Simulation summary

## EuIrGe3 (space group I4mm, tetragonal)
PBE+D3 results
bulk modulus B0: 102 GPa
lab value: bulk modulus 100 GPa (powder, 295 K, synchrotron XRD to 38 GPa in neon)

## thallium lead iodide (TlPbI3) (space group Cmcm, orthorhombic)
HSE06 results
formation energy from the elements: -0.74 eV/atom